Simulation summary

With r²SCAN+rVV10, we obtain for PbCu2SiS4 (space group P3_121) a mean electron effective mass of 0.94 m_e. Calculations on YNi3 (space group R-3m) with r2SCAN yield a density of 7.79 g/cm³, an energy above competing phases of -3 meV/atom, a cohesive energy of 4.87 eV/atom and a states at Fermi level of 0.72 per eV per atom. With r2SCAN, we obtain for SrNi2Si2 (space group I4/mmm) a net magnetic moment of 0.00 μB/atom. With HSE06, with the vacuum from r²SCAN+rVV10, we obtain for a (10-10)-oriented surface of YInF6 (space group P-6) (against: GaAs) an ionisation energy by HSE06 of 11.07 eV and an electron affinity by HSE06 of 3.91 eV. With r2SCAN, we obtain for beta-PtO2 (space group Pnnm) a volume of 10.7 Å³/atom. Calculations on Y5H7Se4 (space group R3m) with r²SCAN+rVV10 yield a volume of 14.7 Å³/atom. With r2SCAN, we obtain for Sr2GaSbO6 (space group Fm-3m) a formation energy of -2.46 eV/atom. With r²SCAN+rVV10, we obtain for the (331) surface of Pa2SbTe (space group Fm-3m) a surface energy of 1.33 J/m2. With PBE, we obtain for a surface of Si–CH2–Si dimers terminated by Cl (left) and CH3 (right), strained by +1.5 percent a strain and crowding energy of 0.97 eV per dimer and an ionisation energy of 4.58 eV. With r²SCAN+rVV10, we obtain for ThSnS3 (space group Pnma) a density of 5.92 g/cm³, an energy above competing phases of 60 meV/atom and a cohesive energy of 5.36 eV/atom. Calculations on a (010)-oriented surface of ErCoGa2 (space group Cmcm) with PET-MAD yield an adsorption energy of whole CH4 by a learned potential, which relaxed the structures of -0.30 eV. With r2SCAN, we obtain for Rh2Ga9 (space group Pc) a net magnetic moment of 0.00 μB/atom. Calculations on CH3|Si3Ge2Si1|H at +1.5% strain with 8×10¹² holes per cm² with VASP (PBE, rigid bands) yield a Stark shift of the gap of -175 meV. Calculations on KLiIr4Si4 (space group P4/mmm) with PBE yield a volume of 18.6 Å³/atom. With our DFT code (PBEsol), we obtain for Si: silicon with 3 As added and 4 Si removed, in charge state +1, structure 29732a an energy from the start of 0.00 eV. With r2SCAN, we obtain for Hf4Hg4N3 (space group P-6m2) a density of 13.74 g/cm³, an energy above competing phases of 85 meV/atom, a cohesive energy of 4.79 eV/atom and a states at Fermi level of 0.33 per eV per atom. With r2SCAN, we obtain for a (001)-oriented surface of AcPdGe2 (space group Immm) a work function of 2.99 eV. With r2SCAN, we obtain for MgTiO2 (space group P6_3/mmc) a net magnetic moment of 0.00 μB/atom. With r2SCAN, we obtain for phoenicochroite (Pb2CrO5) a density of 6.98 g/cm³, an energy above competing phases of -30 meV/atom and a cohesive energy of 4.59 eV/atom. As measured, it has a density of 7.01 g/cm³ (phoenicochroite). With r²SCAN+rVV10, we obtain for the (100) surface of stishovite (SiO2) (space group P42/mnm) a surface energy of 1.64 J/m2. Experiment gives SiO2 (phase not stated) a mean surface energy of 0.287 J/m². With r²SCAN+rVV10, we obtain for Te2Br (space group P4/nmm) a net magnetic moment of 0.00 μB/atom. Calculations on Ag3PO4 (space group C2/c) with r2SCAN yield a density of 6.28 g/cm³ and a cohesive energy of 4.15 eV/atom. When Ag3PO4 (cubic, P-43n) is measured, the density is 6.37 g/cm³ (298 K). Calculations on RbNbO3 (space group P-1) with r²SCAN+rVV10 yield a volume of 17.9 Å³/atom. Experiment gives it a volume of 17.27 Å³/atom (diffraction). Calculations on CsCl-type ThTe (face: (1 0 0)) with r²SCAN+rVV10, with faces that PET-OMat relaxed and DFT didn't yield a formation energy of a 5 nm particle, from slabs that a learned potential alone relaxed of -1.126 eV per atom.